Calculated properties

When gold is calculated with PW91, the cell volume per atom is 18.2 Å3/atom. When it is measured, the volume is 16.96 Å³/atom (diffraction).
We ran DFT-r2SCAN on the yttrium scandium aluminum nitride YSc2Al2N5 (R3m) and found that its cell volume per atom is 10.8 Å3/atom.
We ran PET-MAD-S 1.6 (machine-learned potential) on intermetallic Ta2NbWAl12 (Pmmm) (under 20 GPa) and found that its cell volume per atom is 13.7 Å3/atom.
When K6CSe (P-6m2) (under 12 GPa) is calculated with DFT-PBEsol, the cell volume per atom is 22.5 Å3/atom.
We ran DFT-PBEsol on GeSSe (Pc) and found that its cell volume per atom is 25.2 Å3/atom.
We ran DFT-PBE on WMoSb2 (P-6m2) and found that its cell volume per atom is 20.0 Å3/atom.
We ran DFT-PBE on Na2HCl (R-3m) (-0.5% biaxial strain in the (10-10) plane) and found that its cell volume per atom is 18.9 Å3/atom.
When Li2Nb2O3Se3 (R3) is calculated with DFT-PBEsol, the cell volume per atom is 15.9 Å3/atom.
When Al2GaP2As (P3m1) (+1.5% (10-10) biaxial strain) is calculated with GFN1-xTB (tight binding), the cell volume per atom is 22.4 Å3/atom.
We ran DFT-PBE on ScCo3B2 (P6/mmm) (+1.5% biaxial strain in the (11-20) plane) and found that its cell volume per atom is 10.4 Å3/atom. Experimentally, unstrained ScCo3B2 (P6/mmm) has a volume of 10.23 Å³/atom (diffraction).
We ran PET-OMat-S (machine-learned potential) on SrAgOF (P4/nmm) (under 4 GPa) and found that its cell volume per atom is 15.2 Å3/atom.
We ran DFT-PBEsol on In2Al2PBi3 (Pmm2) (+2.4% biaxial strain in the (010) plane) and found that its cell volume per atom is 32.3 Å3/atom.
When intermetallic MnCo2 (P-3m1) is calculated with DFT-PBE, the cell volume per atom is 10.4 Å3/atom.
When hcp lutetium is calculated with WC, the cell volume per atom is 27.3 Å3/atom. When it is measured, the volume is 29.50 Å³/atom (diffraction).
We ran DFT-PBEsol on Ta2CN (Cm) and found that its cell volume per atom is 10.9 Å3/atom.
When the magnesium zinc oxide MgZnO2 (P-4m2) is calculated with rigid-ion Morse (force field), the cell volume per atom is 11.9 Å3/atom.
When CuAlSSe (Pmm2) is calculated with DFT-PBEsol, the cell volume per atom is 19.6 Å3/atom.
When CsCl-type YRh (-2.25% strain applied along the [001] axis) is calculated with revPBE, the cell volume per atom is 20.5 Å3/atom. Experimentally, unstrained YRh (Pm-3m) has a volume of 19.77 Å³/atom (diffraction).
We ran DFT-PBE on the lithium niobium bismuth oxide Li2NbBiO6 (R3) and found that its cell volume per atom is 12.3 Å3/atom.
We ran DFT-PBE on LuTiO3Cl (C2/m) (-0.8% (010) biaxial strain) and found that its cell volume per atom is 14.5 Å3/atom.
When SnSSe (P-3m1) is calculated with optB88-vdW, the cell volume per atom is 25.4 Å3/atom.
When zinc blende magnesium sulfide is calculated with DFT-PBEsol, the cell volume per atom is 22.6 Å3/atom. Experimentally, MgS (Fm-3m) has a volume of 17.61 Å³/atom (diffraction).
We ran RPBE on intermetallic Ag2CuIn (P3m1) and found that its cell volume per atom is 18.9 Å3/atom.
When the molybdenum iron aluminum carbide Mo3Fe3Al2C2 (P-4m2) is calculated with DFT-PBE, the cell volume per atom is 12.7 Å3/atom.
When Hf2Zr2C3N (R-3m) (-3.6% (0001) biaxial strain) is calculated with SevenNet-l3i5 (machine-learned potential), the cell volume per atom is 12.1 Å3/atom.
We ran SevenNet-0 (machine-learned potential) on the tungsten molybdenum iridium oxide WMoIrO9 (P4mm) and found that its cell volume per atom is 14.2 Å3/atom.
When the tungsten molybdenum oxide WMo3O12 (Pm) (-1% (001) biaxial strain) is calculated with rev-vdW-DF2, the cell volume per atom is 12.7 Å3/atom.
We ran PBE+U on SrNi2Ge2O8 (P-3c1) and found that its cell volume per atom is 15.6 Å3/atom.
We ran DFT (LDA) on gamma-Si3N4 (Fd-3m) and found that its cell volume per atom is 8.2 Å3/atom. In experiments on Si3N4 (P63/m), the volume is 10.39 Å³/atom (200 K, diffraction).
We ran DFT-PBE on intermetallic TiMo (Cmmm) (+1% strain applied along the [010] axis) and found that its cell volume per atom is 16.0 Å3/atom.
We ran DFT-PBE on the vanadium nickel arsenide V6Ni16As7 (Fm-3m) and found that its cell volume per atom is 12.4 Å3/atom.
When the tin silicide SnSi2 (I4/mmm) is calculated with DFT-PBE, the cell volume per atom is 19.7 Å3/atom.